Calculated properties

Compound  Space group  Functional  Result  measured
DyPtBi  F-43m, no. 216  SevenNet-l3i5 (machine-learned potential)  formation energy -1.04 eV atom⁻¹  -
2H delafossite cuprous aluminate  -  rigid-ion Morse (force field)  volume 9.8 A^3/atom  volume = 9.99 Å³/atom (diffraction)
Na2Bi2S3Te  Cm  DFT (LDA)  volume 24.8 A^3/atom  -
Al3Au  I4/mmm, no. 139  PET-OMat-S (machine-learned potential)  volume 16.6 A^3/atom  -